EV93 gives Co4 Ni2 Pt1(11-20) surface (#160) (slab thickness = 6.4 Å) a net magnetic moment μ of 1.30 μB/atom. r²SCAN+D3(BJ) gives a neutral vacancy on the selenium sublattice (next to 3 Ga) in a sheet of Ga3 In1 S1 Se3 (relative to the pure elements, supercell of 48 atoms) an energy of formation of 3.18 eV. rev-vdW-DF2 predicts that a selenium dopant on a phosphorus site (site 5 of 5) in As1 Ga5 In1 P5 (#8) (1 out of 15) has a computed widest DOS gap near the Fermi level EF of 0.345 eV and a computed E_gap (HOMO-LUMO) of 0.000 eV. DFT-PBEsol gives a tin dopant on a silicon site (site 2 of 2) in C4 Si2 Ti1 W1 (#156) (doped with 5.56% tin) (remark: doubtful: the cells may differ in a second way, such as a distortion that only some of them made, so their differences needn't come from the stated change) a D(E) averaged from about 0.4 eV below to about 0.4 eV above EF of 0.251 states/eV per atom. BEEF-vdW gives Al1 Ga1 In2 Ni12 (#139) (remark: doubtful: it includes the strain energy of another functional's geometry) a Ni6InGa–Ni6InAl mixing energy (P4/mmm endmembers as reference) of 0.744 meV/atom. PBEsol+DMFT gives Ge1 Ni3 Rh4(100) surface (#139) (slab thickness = 3.8 Å) a maximum long-time d-shell magnetic moment in the paramagnetic phase of 0.506 μB, a maximum instantaneous local moment of a d shell of 1.252 μB and an effective mass enhancement of 1.873. HSE06+D3(BJ) gives a sulfur dopant on a tellurium site in skippenite (Bi2Se2Te) (#166) (1 out of 7) a computed widest DOS gap near the Fermi level EF of 1.011 eV and a computed E_gap (HOMO-LUMO) of 1.011 eV. Experiment gives undoped Bi2Se2Te (alloy, R-3m) a band gap of 0.25 eV (ARPES at 10-80 K). DFT-PBEsol gives an aluminum dopant on a cobalt site (next to 8 Ga) in Co3 Ga2 Zn1 (#123) (1 out of 12) a ΔE_sub of 1.29 eV. GAM predicts that a nickel dopant on an aluminum site (site 2 of 7) in Al4 Mo1 (#8) (1 out of 24) (remark: doubtful: it includes the strain energy of another functional's geometry) has a ΔE_sub of 1.16 eV. DFT-HSE06 predicts that the (100) surface of Co5Pt2 (C2/m) (8.0 Å film) (remark: doubtful) has a spin polarisation near the Fermi level of -18.99 %. OFR2 predicts that neutral antisite nickel on the vanadium sublattice in Ni3 Se4 V1 (#215) (32-atom supercell) has a D(E) averaged from about 0.4 eV below to about 0.4 eV above EF of 0.872 states/eV per atom. r²SCAN+D3(BJ) gives an ultrathin sheet of Pt1 Se4 Zr1 (#12) (1 layer thick) a cleaving energy of 0.35 J/m^2. DFT-r2SCAN gives Co3NiSi2 (Pmn21) an a-axis length of 3.703 Å, a lattice parameter b of 4.861 Å and a unit-cell parameter c of 7.005 Å. optPBE-vdW gives a silver dopant on a tantalum site in tantalum arsenide (#109) (1 out of 18) a computed E_gap (HOMO-LUMO) of 0.000 eV. DFT-PBEsol gives CrB-type scandium monosilicide(100) surface (slab thickness = 4.0 Å) a WF of 3.98 eV. SOGGA gives Cl6 In1 Ni1 Rb1(11-20) surface (#149) (slab thickness = 6.3 Å) an electron affinity χ of 5.61 eV. DFT-PBEsol predicts that Al5 Co2 Cu2 Ru1 (#38) has a volume of 12.3 Å3/atom. DFT-r2SCAN gives a neutral vacancy on the arsenic sublattice (site 3 of 4) in As2 Ga3 P1 (#6) (24-atom supercell) an average nearest-neighbor outward relaxation at the defect site of -0.116 Å and a greatest distance moved by any host atom of 0.461 Å. DFT-PBEsol predicts that a (100) film of Pt4NiCu5 (about 13 Å thick (on the ordered crystal's own axes), with Co for the outermost Cu) has a WF of 4.93 eV. DFT-r2SCAN predicts that a (110) slab of Pt3 V1 Zn2 (~8 Å slab cut parallel to {110} of the tetragonal parent structure, with Au occupying the outermost Pt sites) has a D(E) averaged from about 0.2 eV below to about 0.2 eV above EF of 0.564 states/eV per atom, a spin polarisation near the Fermi level of 21.59 % and a maximum site-projected spin moment of 2.482 μB. BEEF-vdW predicts that Pd1 Sn4 (#68) has a D(E) averaged from about 0.4 eV below to about 0.4 eV above EF of 0.427 states/eV per atom. vdW-DF2 predicts that a cadmium dopant on an aluminum site in Al1 Ba3 O5 (#140) (1 out of 8) has a ΔE_sub of 8.16 eV. SevenNet-0 (machine-learned potential) gives a sulfur dopant on an oxygen site in Ba2 O6 Sn1 Zr1 (#139) (1 out of 18) a ΔE_sub of 3.31 eV. HISS predicts that a (100) slab of Ag1 B1 S2 (thickness: approx. 13 Å, indexing: ordered cell) has an E_vac − E_VBM of 6.76 eV. DFT-PBEsol gives C1 Ge1 Si1(010) surface (#8) (slab thickness = 5.0 Å) a computed band gap of 0.00 eV. r²SCAN+rVV10 gives Bi substituting for W in WGe2 (I4/mmm) (1 in 9) a D(E) averaged from about 0.4 eV below to about 0.4 eV above EF of 0.275 states/eV per atom. DFT-HSE06 predicts that Pt3 Rh2 (#139) (remark: doubtful: it includes the strain energy of another functional's geometry) has a formation energy from the elements of 0.00 eV per atom. DFT-PBEsol predicts that Al1 Co1 La2 O6(11-20) surface (#148) (slab thickness = 5.4 Å) (remark: doubtful) has an E_vac − E_VBM of 4.82 eV. DFT-HSE06 predicts that Co1 F6 Li2 Mg1 (#146) has a C44 of 39.88 GPa, a maximum site-projected spin moment of 2.733 μB, a Poisson's ratio (Hill) of 0.277, an isotropic aggregate VP of 6.232 km/s, a transverse sound velocity vt of the polycrystalline aggregate of 3.460 km/s and an elastic-constant Debye temperature TD of 527.9 K. DFT-PBEsol gives Ag1 Cu2 Fr3 Sb2 (#12) a transverse sound velocity vt of the polycrystalline aggregate of 0.939 km/s and an elastic-constant Debye temperature TD of 95.86 K. r²SCAN+rVV10 gives an ultrathin sheet of Mn1 Se4 Sn1 (#10) (3L) an average nearest-neighbor distance of 2.547 Å, a thickness between the outermost atoms of 15.31 Å and an avg. interlayer spacing of 6.133 Å. AM05 gives Mg1 Pb3 S2 Se2 (#166) a hole effective mass (harmonic mean over directions) of 0.199 m_0.